DFT results

Task: estimate the r2SCAN meta-GGA result for AlHf6Sn (Pm-3, no. 200).
Answer: crystal density 12.03 g/cm³, average distance from each atom to its closest neighbor 2.818 Å, a-axis lattice constant 5.517 Å and Hf–neighbour distance averaged over the 14 closest atoms 3.206 Å

Task: estimate the vdW-DF-cx result for a nanosheet of AsSbSe2Te (2L, θ = 180°, Se atop Se) (remark: doubtful).
Answer: valence band maximum below the vacuum level 5.4 eV

Q: What does rVV10 give for Al2As2GaSb2Ti (P-4m2, no. 115) (m/n superlattice, m = 2, n = 2) (remark: doubtful)?
A: The D(E) averaged from about 0.4 eV below to about 0.4 eV above EF is 0.416 states/eV per atom and the spin polarization near the Fermi level is 72.85 %.

Q: What does DFT (PBE) give for KNaLi2Cl2I2 (R3m) (2 + 2 superlattice)?
A: The atomic volume is 28 Å³/atom.

Q: What does PET-OMat-S+D3(BJ) (machine-learned potential) give for AsGa4PSb2 (P-4m2, no. 115) (m/n superlattice, m = 1, n = 1)?
A: The atomic volume is 25 Å³/atom.

Q: What does DFT (PBEsol) give for CdSeTeZn (R3m, no. 160)?
A: The E_f is -0.5 eV atom⁻¹.

Q: What does r2SCAN+D3(BJ) give for a nanosheet of InS?
A: The electron affinity χ is 4.4 eV.

Task: estimate the PET-OMat-S+D3(BJ) (machine-learned potential) result for a nanosheet of BiSbSe3 (double layer, interlayer rotation 180°, Se at the Sb top site).
Answer: adhesion energy between the two layers 0.351 J/m^2

Q: What does DFT-LDA give for A15 SbTa3?
A: The D(E) averaged from about 0.4 eV below to about 0.4 eV above EF is 0.448 states/eV per atom.

Task: estimate the MACE-MPA-0 (machine-learned potential) result for Al4CoNi3Si4 (P21/m, no. 11) (m/n superlattice, m = 4, n = 4).
Answer: VRH shear modulus G 49.96 GPa, VRH Young's modulus 133.3 GPa, ν (Hill average) 0.334, speed of sound (longitudinal, polycrystalline) 6.693 km/s, polycrystalline transverse sound velocity 3.343 km/s and θD^el 462.3 K

Task: estimate the DFT (PBE) result for AsB2InP2 (I-4m2, no. 119).
Answer: D(E) averaged from about 0.4 eV below to about 0.4 eV above EF 0.062 states/eV per atom

Q: What does r2SCAN meta-GGA give for ordered Mo0.5W0.5B4 (Pmmn, no. 59) (m/n superlattice, m = 2, n = 2)?
A: The D(E) averaged from about 0.4 eV below to about 0.4 eV above EF is 0.097 states/eV per atom.

Task: estimate the DFT (PBEsol) result for CoFe2Mn2NiPt2 (Pm, no. 6) (m/n superlattice, m = 1, n = 1).
Answer: crystal density 12.04 g/cm³, average distance from each atom to its closest neighbor 2.494 Å, a-axis lattice constant 4.613 Å, lattice parameter b 2.656 Å, c 8.354 Å and conventional unit cell angle β 100.5 °

Task: estimate the r2SCAN meta-GGA result for AuBi4PdSn4 (P2221, no. 17) (m/n superlattice, m = 2, n = 2).
Answer: E_f 0.0 eV atom⁻¹

Q: What does DFT (PBE) give for GaSiSr (Pmma, no. 51) (m/n superlattice, m = 1, n = 1)?
A: The atomic volume is 24 Å³/atom.

Q: What does GLLB-SC give for N2SrZn2 (P-3m1, no. 164)?
A: The calculated bandgap is 1.4 eV.
In the lab, N2SrZn2 (P-3m1) shows a band gap of 1.6 eV (powder).

Task: estimate the GFN1-xTB (tight binding) result for Al4As4GaInP2 (Pmm2, no. 25) (m/n superlattice, m = 1, n = 1).
Answer: bulk elastic modulus 65 GPa

Task: estimate the WC result for Sr2CuO2Te (P4/mmm).
Answer: D(E) averaged from about 0.4 eV below to about 0.4 eV above EF 0.271 states/eV per atom

Q: What does r2SCAN meta-GGA give for chalcopyrite CdGeAs2 (I-42d) (remark: doubtful: the gap is so narrow that the bands may be crossed or inverted)?
A: The calculated bandgap is 0.1 eV.
As measured, it has a band gap of 0.57 eV.

Task: estimate the SCAN result for bcc Cr.
Answer: D(E) averaged from about 0.4 eV below to about 0.4 eV above EF 0.637 states/eV per atom, ħω_p (directional average) 7.364 eV and product of resistivity and electron mean free path, averaged over directions 5.968 10⁻¹⁶ Ω m²

Q: What does rev-vdW-DF2 give for WMoSe4 (P-6m2)?
A: The VRH shear modulus G is 33.21 GPa, the VRH Young's modulus is 80.70 GPa, the elastic stiffness coefficient c11 is 178.0 GPa, the elastic stiffness coefficient c12 is 39.38 GPa, the elastic stiffness coefficient c13 is 10.48 GPa and the elastic stiffness coefficient c33 is 45.70 GPa.

Q: What does PBEsol+D3(BJ) give for a nanosheet of GaSe?
A: The valence band maximum below the vacuum level is 5.9 eV.

Q: What does PBE+D3(BJ) give for a nanosheet of I2Pb?
A: The calculated bandgap is 2.6 eV.

Task: estimate the rSCAN result for a nanosheet of ordered GaSe0.5S0.5 (two monolayers in the same orientation, sulfur above gallium) (remark: doubtful).
Answer: electron affinity χ 3.7 eV

Task: estimate the DFT (PBE) result for MoWN2 (P3m1) (4 + 4 superlattice).
Answer: E_f -0.3 eV atom⁻¹

Task: estimate the DFT (PBE) result for IrCu3 (R-3m).
Answer: D(E) averaged from about 0.4 eV below to about 0.4 eV above EF 0.602 states/eV per atom

Q: What does DFT (PBEsol) give for GeHf2O8Si (I-4, no. 82)?
A: The electron effective mass is 1.24 m0.

Q: What does r2SCAN meta-GGA give for MoReW6 (P2/m, no. 10) (m/n superlattice, m = 1, n = 1)?
A: The E_f is 0.0 eV atom⁻¹.

Task: estimate the PET-OMat-S (machine-learned potential) result for ordered PdSi0.25Ge0.75 (Pm, no. 6).
Answer: VRH shear modulus G 43.85 GPa, VRH Young's modulus 117.9 GPa, highest Γ-point phonon frequency of the simulation cell 321.2 1/cm, ν (Hill average) 0.345, speed of sound (longitudinal, polycrystalline) 4.641 km/s and polycrystalline transverse sound velocity 2.260 km/s

Task: estimate the PBE+D3(BJ) result for a nanosheet of MoS2 (double layer, interlayer rotation 180°, S at the Mo top site).
Answer: valence band maximum below the vacuum level 5.4 eV

Q: What does DFT (PBE) give for MoNbNi6 (P21/m, no. 11) (m/n superlattice, m = 2, n = 2)?
A: The crystal density is 9.260 g/cm³, the average distance from each atom to its closest neighbor is 2.511 Å, the a-axis lattice constant is 4.497 Å, the lattice parameter b is 4.250 Å, the c is 10.15 Å and the conventional unit cell angle β is 90.01 °.

Q: What does optB88-vdW give for antiperovskite CCdNi3 (Pm-3m, no. 221) (remark: doubtful: it includes the strain energy of another functional's geometry)?
A: The E_f is 0.0 eV atom⁻¹.